With MS2, we obtain for a neutral Ca vacancy in calcite CaCO3 in R-3c (40-atom cell) a theoretical widest DOS gap near the Fermi level EF of 5.508 eV and a theoretical HOMO-LUMO energy gap ΔEHL of 0.000 eV.

Calculations on α-Bi2O3 in P21/c, monoclinic with DFT-PBEsol yield a cell volume per atom of 16 Å³ per atom. In experiments on it, the volume is 16.47 Å³/atom (diffraction).

With PET-MAD-S 1.6 (machine-learned potential), we obtain for cubic Cd3ZnTe4 in P-43m, cubic a formation enthalpy of -0.6 eV atom⁻¹.

Calculations on Ga substituting for Zn in hexagonal In2ZnS4 in P63mc, hexagonal (1 in every 6 substituted) with r2SCAN+rVV10 (remark: doubtful: it includes the strain energy of another functional's geometry) yield a substitution energy of 0.2 eV.

Calculations on the (100) surface of tetragonal AlMnY in P4/nmm, tetragonal (slab thickness = 6.3 Å) with DFT-PBEsol yield a surface energy of 1.5 J m⁻².

With r2SCAN+D3(BJ), we obtain for a sheet of Sn3S4Se2 in C2/m (2 layers) an electron affinity χ of 5.2 eV.

Calculations on hexagonal Pd3Mn3Si2Ge in P-6, hexagonal with DFT (LDA) yield a total magnetic moment per atom of 1.0 μB/atom.

With MACE-MPA-0 (machine-learned potential), we obtain for umangite (Cu3Se2) a cell volume per atom of 18 Å³ per atom. Experiment gives it a volume of 17.56 Å³/atom (diffraction).

Calculations on orthorhombic TiTa2Ge2Si4 in C222, orthorhombic with WC yield a DOS near EF (about ±0.4 eV) of 0.287 states/eV per atom.

Calculations on B substituting for C in cubic Si7C in P-43m, cubic (1 in every 4 substituted) with DFT-PBE yield an a of 5.211 Å, an average distance from the dopant site to its 4 nearest neighbors of 2.099 Å and a volume change per atom of 0.973 %.

With DFT-PBE, we obtain for the (110) surface of Ba2InBi in Amm2 (7.2 Å film) an electron affinity χ of 2.6 eV.

Calculations on the (110) surface of villiaumite (NaF) (slab thickness = 11.3 Å) with WC (remark: doubtful: it includes the strain energy of another functional's geometry) yield a surface energy of 0.6 J m⁻².

With DFT (LDA), we obtain for Mn2HfTiO6 in R3 an a of 5.126 Å and a c-axis length of 13.96 Å.

With vdW-DF-cx, we obtain for the (001) surface of altaite (PbTe) (slab thickness = 16.1 Å) an ionisation energy of 4.6 eV. In the lab, PbTe (Fm-3m) shows an ionisation energy of 5 eV (sum of gap and electron affinity).

Calculations on Ge substituting for Ti in TiO2 in Fd-3m (1 in 8) with SevenNet-l3i5 (machine-learned potential) yield a substitution energy of 4.1 eV.

With DFT (LDA), we obtain for Cu substituting for Ge (site 1 of 2) in rhombohedral Ge2SSe in R3m, rhombohedral (25% Cu doping) (remark: doubtful) a c-axis length of 19.40 Å, an average distance from the dopant site to its 6 nearest neighbors of 2.669 Å and a volume change per atom of -4.491 %.